Computed values

crystal	space group	system	theory	remark	result	experiment
TaSnO3	C2	(100)-plane biaxial strain: +1.6%	DFT (PBEsol)	-	calculated band gap 0.00 eV	-
H2HgF4	C2/m	-	HSE06+D3(BJ)	doubtful: it includes the strain energy of another functional's geometry	formation energy -1.58 eV/atom	-
Be4CsAs3	P4/mmm	-	HSE06 hybrid DFT	-	calculated band gap 1.14 eV	-
H8Zn3P2O12	P2_1/c	-	r2SCAN meta-GGA	-	lowest optical phonon at the zone centre (negative if imaginary) 68.72 cm⁻¹	-
Sc2MnCuC	P4/mmm	-	PBEsol+SOC	not the ground state	density of states within about 0.2 eV of the Fermi level 0.957 states/eV per atom; largest spin moment on one atom 1.465 μB; largest orbital moment on one atom, in size 0.025 μB	-
MgSb4	P2_1/c	-	PET-MAD-S 1.6 (machine-learned potential)	-	volume 31.5 Å³/atom	-
PdFeNb6	Pm-3	-	r2SCAN meta-GGA	-	calculated band gap 0.00 eV	-
AlCuPt2	P2/m	-	DFT-LDA	-	density of states within about 0.2 eV of the Fermi level 0.469 states/eV per atom; mean Fermi velocity 4.892 10⁵ m/s	-
Co8Ta	I4/mmm	-	r2SCAN meta-GGA	-	density of states within about 0.2 eV of the Fermi level 0.939 states/eV per atom; spin polarisation near the Fermi level -74.14 %; largest spin moment on one atom 1.600 μB	-
Ni6Pd2Pt	C2/m	cell parameters taken from PtPd2Cu6	DFT (PBEsol)	-	density of states within about 0.2 eV of the Fermi level 1.622 states/eV per atom; spin polarisation near the Fermi level -76.70 %; largest spin moment on one atom 0.765 μB	-
Al2W3Mo2Ta	C2	(001)-plane biaxial strain: -0.5%	r2SCAN+rVV10	-	density of states within about 0.2 eV of the Fermi level 0.294 states/eV per atom	-
InSb	-	(110)-plane biaxial strain: -1.6%	DFT (PBEsol)	-	volume 33.6 Å³/atom	unstrained InSb (F-43m): volume = 33.85 Å³/atom (diffraction)
Ag2MgGeSe4	Ama2	-	DFT (PBEsol)	doubtful: it relaxed to a cell whose proportions differ from the given one's by over 8%	calculated band gap 0.00 eV	-
RbSbH6	Pmmm	at 2.5 GPa	r2SCAN+D3(BJ)	-	density of states within about 0.2 eV of the Fermi level 0.092 states/eV per atom	-
Nb4Pb2Ba3O15	P3m1	-	DFT (PBEsol)	-	formation energy -2.67 eV/atom	-
GaSe	Fm-3m	-	r2SCAN meta-GGA	-	lattice constant a 5.475 Å; density 6.019 g/cm³; mean distance to the nearest neighbour 2.737 Å	GaSe (phase not stated): density = 5.03 g/cm³ (298 K)
ScBaB2O6	R-3	-	DFT (PBEsol)	without LO-TO splitting	highest zone-center phonon frequency 1257 cm-1	-
ZrGeO4	P4/nbm	(001)-plane biaxial strain: +2%	r2SCAN meta-GGA	-	energy relative to the unstrained cell 11.16 meV/atom; mean in-plane stress, positive in tension 8.393 GPa	-
V2SrBa2O8	R-3m	-	r2SCAN meta-GGA	-	formation energy -3.16 eV/atom	-
ZnCu2Si2	C2/m	(001)-plane biaxial strain: -2%	DFT (PBEsol)	-	density of states within about 0.2 eV of the Fermi level 0.256 states/eV per atom; mean in-plane stress, positive in tension -2.094 GPa	-
HgZnSeTe	P3m1	-	SevenNet-0 (machine-learned potential)	-	formation energy -0.36 eV/atom	-
RbCl2	I4/mmm	(110)-plane biaxial strain: +1.5%	HSE06 hybrid DFT	-	mean electron effective mass 1.46 m_e	-
CuAs2O6	P-1	-	CAM-B3LYP	-	net magnetic moment 0.11 μB/atom	-
HgInGa4Se8	P-42m	-0.5% biaxial strain in the (001) plane	HSE06 hybrid DFT	-	density of states within about 0.4 eV of the Fermi level 0.246 states/eV per atom	-
CdAl5	Pmma	cell parameters taken from Al5Zn	r2SCAN+SOC	-	calculated band gap 0.00 eV	-
Ti3Se4	P6_3/m	-	r2SCAN meta-GGA	doubtful: it includes the strain energy of another functional's geometry	formation energy -1.36 eV/atom	-
M'-TaYO4	P2/c	+3.6% [010]/[001] shear strain	DD-r2SCANH	-	calculated smallest direct gap 7.002 eV	unstrained TaYO4 (C2/c): optical gap = 5.0 eV (single crystal, absorption edge from Tauc plots of polarized transmittance)
AlKTe2	P4_2/m	(001)-plane biaxial strain: -3%	mBJ	-	hole mass (harmonic mean over directions) 1.062 m_e	-
V2ZrBaO8	P-3m1	-	PET-OMat-S (machine-learned potential)	-	bulk modulus 63 GPa	-
Zr2PdSi2	Immm	at 1.5 GPa	r2SCAN meta-GGA	-	lattice constant a 3.799 Å; lattice constant b 5.391 Å; lattice constant c 8.222 Å; density 6.805 g/cm³; mean distance to the nearest neighbour 2.549 Å; shortest distance from Pd to its first shell of neighbours 2.429 Å	-
C18H16Cl2N4Pd	P-1	at 1 GPa	HSE06+D3	-	calculated band gap 4.20 eV	-
MoReTe4	Pmmn	-	r2SCAN+rVV10	-	volume 26.0 Å³/atom	-